* TaVW(110) slab (Imma): r2SCAN γ_surf 3.59 J m-2
* Ga₂GeN₄Zn (I4̄2m): HSE06 computed band gap 2.95 eV [observed: Ga2GeN4Zn (alloy, P63mc): band gap = 3.02 eV]
* La17FeSn6O36 (P1): r2SCAN modulus of rigidity (G) 33 GPa, Young's modulus E 88 GPa
* GaO₆Sc₃ (Ia3̄), NM calculation: r2SCAN average volume per atom 11.4 Å³ per atom
* Sr24Sn3SiO32 (Pm-3m): r²SCANh total magnetic moment per atom 0.00 Bohr magnetons per atom
* I₄Na₂Pb (Cmmm): r²SCAN+rVV10 theoretical density 4.83 g/cm³, E_compound − E_competing phases 2 meV per atom, cohesive energy per atom 2.75 eV atom⁻¹
* K2MnAs2 (Ibam): r2SCAN maximum local moment m_max 3.39 μB, magnetic polarization J 0.23 T, abs(P(EF)) 100 %, FM stabilisation energy against the most favourable competing order 7 meV per magnetic atom
* CY₃ (R3̄m): r²SCAN+D4 (remark: the magnetic order is undecided) maximum local moment m_max 0.22 μB, magnetic polarization J 0.07 T, abs(P(EF)) 23 %
* B₂Cu₅Zr (Immm): r2SCAN compression modulus 187 GPa
* C₃Si₂Ti₅ MAX phase: r2SCAN compression modulus 185 GPa
* zinc-blende BSb: HSE06 HSE06 hole complexity factor 2.1, mh* in the lightest direction (HSE06) 0.30 mₑ, HSE06-calculated hole mass mh along the highest-mass direction 0.30 mₑ, minimum vertical separation between the two highest valence bands near the VBM (HSE06) 0.00 eV, assured valence-band Fermi surface complexity factor Nv*K* from HSE06 2.1, assured HSE06 hole DOS effective mass 0.51 mₑ
* Cu₈HHfMg₃ (Cm): r2SCAN average volume per atom 13.3 Å³ per atom
* CCaO₃ (P1̄): an estimate of Ce³⁺'s light (r²SCAN+U ΔSCF and a learned potential's force constants) estimated Ce³⁺ Stokes shift 0.33 eV, estimated FWHM of each of the two Ce³⁺ emission bands at 300 K 234 meV
* KPRu (P4/nmm): r2SCAN modulus of rigidity (G) 14 GPa, Young's modulus E 33 GPa
* Ga₂La₅Rh (Pbam): r2SCAN average volume per atom 29.6 Å³ per atom
* La2Ga4O9 (Pbam): r2SCAN ΔEf -2.58 eV atom⁻¹
* Al₂Hf₃N (P4₁32), neutral V_N, N-rich conditions: r2SCAN defect formation enthalpy ΔHf 4.15 eV
* MoZn(110) slab (Fd3̄m): r2SCAN γ_surf 1.75 J m-2
* Mg8HgZn3Te12 (P1): r²SCAN+rVV10 average volume per atom 32.1 Å³ per atom
* CaFe2O4-type BaDy₂O₄: HSE06 (remark: 4f levels left out) computed minimum direct band gap 4.75 eV
* AgScTe₂ (P4̄2₁m), neutral V_Ag, Ag-rich conditions: r²SCAN+rVV10 defect formation enthalpy ΔHf 0.20 eV
* Ga₂S₂Te(101) slab (I4₁md): r2SCAN (remark: may be polar) γ_surf 0.53 J m-2
* Ba₅O₆Sr(101̄) slab (C2/m): PBEsol γ_surf 0.36 J m-2
* Cr2MnFeAl2 (P4mm), (110) surface: r2SCAN E_vac − EF 4.70 eV
* AuGeTe (P3̄m1), element: Te: r²SCAN, initial state alone mean initial-state Te 3d5/2 core-level binding energy 572.71 eV, maximum Te 3d5/2 BE difference between sites (initial-state estimate) 0.00 eV
* CeO₃V(121) slab (Pnma): r2SCAN H adsorption energy (r2SCAN) -0.60 eV, energy of adsorption of CH₃ (r²SCAN meta-GGA) 0.13 eV, ΔE(H*) − ΔE(CH₃*) computed with r2SCAN -0.73 eV
* B₃Ni₅(131) slab (Cmcm), NM calculation: r2SCAN E_vac − EF 5.31 eV
* GePtSc (Pnma): r2SCAN total magnetic moment per atom 0.00 Bohr magnetons per atom
* tetragonal perovskite HfO₃Sr, vanadium incorporated on the Hf sublattice: r²SCAN, against HSE06's band edges donor ionization energy ΔED from the conduction band edge 3.23 eV, energy of the defect's acceptor level (E_VBM = 0) 3.22 eV, deepest defect energy level (above the VBM or below the CBM, whichever is closer) 2.51 eV
* CuGaS₄Zn₂ (I4̄): r2SCAN compression modulus 82 GPa
* O₄PtSn(010) slab (Cmmm): r2SCAN γ_surf 1.29 J m-2
* MgPt₂Ti(110) slab (Fm3̄m): r2SCAN (remark: on (110), C next to Ti, H to Pt) r2SCAN energy of CH₄ fragments coadsorbed on neighboring sites 0.13 eV